DFT results

Q: What does DFT (r2SCAN) give for Sb7GaP2As6 (Pmm2) (on the lattice of In7GaP2As6)?
A: The density of states N(E) averaged over approximately EF ± 0.4 eV is 0.358 states/eV per atom.

Task: estimate the SevenNet-l3i5 (machine-learned potential) result for La2Zr2O7 (C2/m) (biaxial ε∥ = -3%, (001) plane).
Answer: atomic volume 18.3 A^3/atom
In the lab, unstrained La2Zr2O7 (Fd-3m) shows a volume of 14.35 Å³/atom (diffraction).

Task: estimate the HSE06@PBE result for Hf3ZrO8 (P-4m2) (-3% biaxial strain in the (001) plane).
Answer: computed direct gap Eg,dir 6.498 eV

Task: estimate the DFT (LDA) result for ScInAlN3 (P3m1) (under uniaxial strain of +1.2% in the [0001] direction).
Answer: computed E_gap 1.07 eV